First-principles data

formula, space group, method, remark, result, lab value
K2FeF5, C2/m, PBE, -, formation energy -2.57 eV per atom, -
SrNb3O6, P6322, r2SCAN, -, formation energy -2.87 eV per atom, -
Ti2Cl, R-3m, r2SCAN+rVV10, the magnetic order is undecided, total magnetic moment per atom 0.08 Bohr magnetons per atom, -
U2AsN2, P-3m1, r2SCAN, -, total magnetic moment per atom 0.60 Bohr magnetons per atom, -
BiPoF, R3m, r2SCAN+rVV10, -, V/N 30.1 A^3/atom, -
BaNi3V2O8(OH)2, R-3m, r2SCAN+U+rVV10, -, V/N 11.4 A^3/atom, "BaNi3V2O8(OH)2 (C2/m): volume = 11.60 Å³/atom (293 K, diffraction)"
NaTiAs, P4/nmm, r2SCAN, -, "max. atomic moment 1.10 Bohr magnetons; J_s 0.00 T; magnitude of the spin polarisation of the Fermi-level density of states 0.0 %; lowest energy among non-FM spin configurations, referenced to FM -9 meV per magnetic atom", -
Na3MnS4, P-421c, r2SCAN, -, formation energy -0.97 eV per atom, -